DFT results

compound; symmetry; case; theory; remark; highest-frequency Γ mode without LO–TO splitting [cm⁻¹]; experiment
BaCaSe2; P63/mmc; -; HISS; without LO-TO splitting; 249; -
ordered LiCdP0.5Sb0.5; R3m, #160; -; SevenNet-l3i5 (machine-learned potential); without LO-TO splitting; 278; -
ordered Cd0.25Hg0.5Zn0.25Te; R3m, #160; -; r2SCAN; without LO-TO splitting; 178; -
beryllium cadmium oxide (BeCd2O3); Imm2, #44; -0.8% isotropic strain within the (001) plane; HSE06; without LO-TO splitting; 770; -
In7P2AsSb4; R3m; -; PET-OMAD-S (machine-learned potential); without LO-TO splitting; 297; -
ordered SrScIn0.75Ga0.25; I4mm, #107; -2% uniaxial deformation along [110]; PBEsol; without LO-TO splitting; 223; -
MnFe2Pd; I4/mmm; -; PBEsol; "not the ground state; without LO-TO splitting"; 290; -
SC16 gallium(III) arsenide; Pa-3, #205; +2.25% isotropic strain within the (111) plane; r2SCAN; "doubtful: differences from other cells or methods may come from unequal k-meshes, smearings or other settings; without LO-TO splitting"; 252; unstrained GaAs (F-43m): highest zone-centre phonon 269.1 cm⁻¹ (polycrystal, 295 K, micro-Raman)
hafnium titanium molybdenum nitride (Hf2Ti3MoN6); P-3m1, #164; -; PET-MAD-S 1.6 (machine-learned potential); without LO-TO splitting; 570; -
ordered In0.6Al0.4P0.2As0.8; R3m, #160; -; PBEsol; without LO-TO splitting; 362; -
RuPSe; P2_1/c, #14; P = 12 GPa; rev-vdW-DF2; without LO-TO splitting; 424; -
intermetallic Mg2ScCu; F-43m, #216; -; PBEsol; without LO-TO splitting; 295; -
intermetallic CuPd2Sn; Fm-3m, #225; in the unit cell of HfPd2Sn; PBEsol+D3(BJ)-ATM; without LO-TO splitting; 135; -
ordered Hf0.5Ti1.5N; Amm2, #38; -; r2SCAN; without LO-TO splitting; 614; -
intermetallic W4Ru; I4/mmm, #139; -; PBEsol; without LO-TO splitting; 185; -
strontium stannate; Imma, #74; sheared by +4.5% between the [001] and [100] axes; r2SCAN; without LO-TO splitting; 766; -
ordered Ta0.5Nb0.5AsO5; Amm2, #38; -; r2SCAN; without LO-TO splitting; 1011; -
cobalt nitride (Co8N); Fm-3m, #225; -; r2SCAN; without LO-TO splitting; 507; -
Rb6Te2SeS; P3; -; PBEsol; without LO-TO splitting; 349; -
indium gallium selenide (InGa2Se2); R3m, #160; -; PET-OMat-S (machine-learned potential); without LO-TO splitting; 158; -
intermetallic NbIr2; I4/mmm, #139; -; r2SCAN; without LO-TO splitting; 179; -
K2TeBr3Cl3; Cm; -; HSE12; without LO-TO splitting; 269; -
Sc3Sb2Te; P-3m1, #164; -; HSE06; without LO-TO splitting; 223; -
LaBi2O4Br; P4/mmm, #123; +1.6% uniaxial deformation along [100]; r²SCAN+D3(BJ)-ATM; without LO-TO splitting; 511; -
magnesium copper selenide (MgCu2Se2); P-3m1, #164; -; HSE06; without LO-TO splitting; 240; -
Cu2GeS2Te; Imm2, #44; -; PBEsol+D3(BJ); without LO-TO splitting; 382; -
NaLiS; F-43m; -; PBEsol; without LO-TO splitting; 266; -
intermetallic NaSrHgBi; F-43m, #216; -; SevenNet-0 (machine-learned potential); without LO-TO splitting; 109; -
intermetallic RhSn; P6_3/mmc, #194; in the unit cell of RhBi; LDA; without LO-TO splitting; 180; -
ordered Sn0.5Ge0.25Si0.25; P3m1, #156; -; PET-MAD-S 1.6 (machine-learned potential); without LO-TO splitting; 438; -
lithium selenide (LiSe8); P-1, #2; -; r²SCAN+D3(BJ); without LO-TO splitting; 368; -
intermetallic TiTaWAl; P4mm, #99; -; PET-OMat-S (machine-learned potential); without LO-TO splitting; 296; -